Simulation summary

At the PBEsol level, Y2Ni3MnGe4 [P-4m2] (-2.4% biaxial strain in the (001) plane, other dimensions held) shows a near-Fermi-level density of states (DOS, window half-width ≈ 0.2 eV) of 0.539 states/eV per atom, a highest spin magnetic moment among all atomic sites of 2.008 μB and a mean biaxial stress (tension positive) of -6.857 GPa.
At the r2SCAN level, Zr3MoCN3 [P4/mmm] shows a near-Fermi-level density of states (DOS, window half-width ≈ 0.2 eV) of 0.465 states/eV per atom.
At the PBEsol level, TaNb2Cr2N5 [Imm2, No. 44] (5 GPa) shows a near-Fermi-level density of states (DOS, window half-width ≈ 0.2 eV) of 0.487 states/eV per atom, a spin polarisation near the Fermi level of 14.08 % and a highest spin magnetic moment among all atomic sites of 2.142 μB.
At the SCAN+rVV10 level, Nb5Ru [P4/mmm, No. 123] (+2% biaxial strain in (001), no Poisson relaxation) shows a near-Fermi-level density of states (DOS, window half-width ≈ 0.2 eV) of 0.779 states/eV per atom.
At the r2SCAN level, CaGd3Se4 [Cmmm] (remark: not the ground state) shows a near-Fermi-level density of states (DOS, window half-width ≈ 0.2 eV) of 0.548 states/eV per atom, a spin polarisation near the Fermi level of -16.32 %, a Hill-averaged shear modulus GH of 39.13 GPa, an E_VRH of 99.35 GPa, a highest spin magnetic moment among all atomic sites of 7.088 μB and a Poisson's ratio (Hill) of 0.270.
At the PBEsol level, NbMo3Co3 [P-6m2] (-1.5% uniaxial strain along [11-20]) shows a near-Fermi-level density of states (DOS, window half-width ≈ 0.2 eV) of 0.965 states/eV per atom, a strain energy of 3.186 meV/atom and an axial stress under uniaxial loading (tensile positive) of -5.507 GPa.
According to optPBE-vdW, MnFeCoNi [R3m] (+4.5% biaxial strain in the (0001) plane) has a near-Fermi-level density of states (DOS, window half-width ≈ 0.2 eV) of 1.432 states/eV per atom, a mean Fermi speed of 2.397 10⁵ m/s, a spin polarisation near the Fermi level of -15.51 % and a highest spin magnetic moment among all atomic sites of 2.378 μB.
According to LDA, PbLaN [P4/nmm, No. 129] has a near-Fermi-level density of states (DOS, window half-width ≈ 0.2 eV) of 0.727 states/eV per atom.
According to r2SCAN, Ti4NbCo5 [P4/mmm] (remark: doubtful) has a near-Fermi-level density of states (DOS, window half-width ≈ 0.2 eV) of 0.684 states/eV per atom, a spin polarisation near the Fermi level of 39.34 % and a highest spin magnetic moment among all atomic sites of 1.404 μB.
According to optB88-vdW, NbPtS4 [P2/m, No. 10] has a near-Fermi-level density of states (DOS, window half-width ≈ 0.2 eV) of 0.618 states/eV per atom.
According to r2SCAN, Mo2NiCuAl6 [Amm2, No. 38] (remark: doubtful) has a near-Fermi-level density of states (DOS, window half-width ≈ 0.2 eV) of 0.407 states/eV per atom.
According to WC, FeCo3Al2 [P4/mmm] (+1% uniaxial strain along [001], other dimensions held) has a near-Fermi-level density of states (DOS, window half-width ≈ 0.2 eV) of 0.366 states/eV per atom, a spin polarisation near the Fermi level of 31.26 %, a highest spin magnetic moment among all atomic sites of 2.780 μB, an E_MCA (positive: easy axis, negative: easy plane) of 0.037 meV/atom, a K_MCA (> 0 for an easy axis) of 0.514 MJ/m³ and an orbital moment m_orb of the most strongly magnetic element of 0.066 μB.
According to r2SCAN, V4Mo3Os2 [P-3m1] (at 8 GPa) has a near-Fermi-level density of states (DOS, window half-width ≈ 0.2 eV) of 0.556 states/eV per atom.
According to r²SCAN+rVV10, GeC [P3m1, No. 156] has a near-Fermi-level density of states (DOS, window half-width ≈ 0.2 eV) of 0.182 states/eV per atom.
At the HISS level, AuZn [P21/m] shows a near-Fermi-level density of states (DOS, window half-width ≈ 0.2 eV) of 0.189 states/eV per atom.
As measured, unstrained FeAl (Pm-3m) has an ordered moment of 0 μB (for Fe). At the MS0 level, FeAl [Pm-3m] (+2% uniaxial strain along [110], other dimensions held) (remark: doubtful: the cells may be in different spin or electronic states, so their differences needn't come from the stated change) shows a near-Fermi-level density of states (DOS, window half-width ≈ 0.2 eV) of 0.450 states/eV per atom, a mean Fermi speed of 3.995 10⁵ m/s, a spin polarisation near the Fermi level of -63.60 %, a highest spin magnetic moment among all atomic sites of 0.769 μB, a strain energy of -52.53 meV/atom and an axial stress under uniaxial loading (tensile positive) of -3.896 GPa.
At the LDA level, MoS2 [P63mc, No. 186] shows a near-Fermi-level density of states (DOS, window half-width ≈ 0.2 eV) of 0.412 states/eV per atom.
According to AM05, Ru2CuAl6 [C2/m, No. 12] (uniaxial [100] strain of +2.4%, laterally clamped) has a near-Fermi-level density of states (DOS, window half-width ≈ 0.2 eV) of 0.220 states/eV per atom.
At the r²SCAN+SOC level, HfTa2Ge2 [P4/mbm, No. 127] (-1% [110] uniaxial strain) shows a near-Fermi-level density of states (DOS, window half-width ≈ 0.2 eV) of 0.220 states/eV per atom.
According to HISS, Sc2CoAl [P4/mmm, No. 123] (lattice parameters set to Sc2CoIn values) has a near-Fermi-level density of states (DOS, window half-width ≈ 0.2 eV) of 0.318 states/eV per atom, a spin polarisation near the Fermi level of -6.95 % and a highest spin magnetic moment among all atomic sites of 1.750 μB.
According to r2SCAN, Mo3CAs [Cmcm, No. 63] ((001) biaxial strain, ε = +0.5%) has a near-Fermi-level density of states (DOS, window half-width ≈ 0.2 eV) of 0.721 states/eV per atom, a strain energy of 0.715 meV/atom and a mean biaxial stress (tension positive) of 1.586 GPa.
At the r²SCAN-L level, Sb2InSn [P4/mmm, No. 123] ((001) biaxial strain, ε = -2%) (remark: doubtful: the k-mesh, or the interpolation on it, may be too coarse) shows a near-Fermi-level density of states (DOS, window half-width ≈ 0.2 eV) of 0.499 states/eV per atom and a mean Fermi speed of 8.653 10⁵ m/s.
According to WC, V2CoNiSi2 [P-4m2] (+1% biaxial strain in the (001) plane) has a near-Fermi-level density of states (DOS, window half-width ≈ 0.2 eV) of 1.092 states/eV per atom and a highest spin magnetic moment among all atomic sites of 0.169 μB.
At the WC level, W7Ni [Im-3m] shows a near-Fermi-level density of states (DOS, window half-width ≈ 0.2 eV) of 0.671 states/eV per atom.